Calculated properties

crystal  symmetry  lab value  theory  remark  theoretical band gap [eV]
tetragonal CuZn2InSe4  I-42m  -  HSE06+D3  -  1.59
metanatrolite (Na2Al2Si3O10)  C2  -  GW (G0W0@r²SCAN)  -  8.27
Er2OsAl3  P63/mmc  -  r2SCAN  4f levels left out  0.00
orthorhombic In2HfO5  Cmcm  -  HSE06  -  4.05
tetragonal AgCuAl2Te4  I-4  -  HSE06+D3  -  2.33
monoclinic MgZn3O4  Cm  MgZn3O4 (alloy, P63mc): band gap = 3.83 eV (film, optical absorption)  r²SCAN+rVV10  -  1.77
tetragonal MgHgZn2Se4  I-42m  -  r²SCANh  -  2.01
orthorhombic MgB7  Imma  band gap = 1.9 eV (single crystal, UV-vis spectroscopy)  HSE06  -  2.16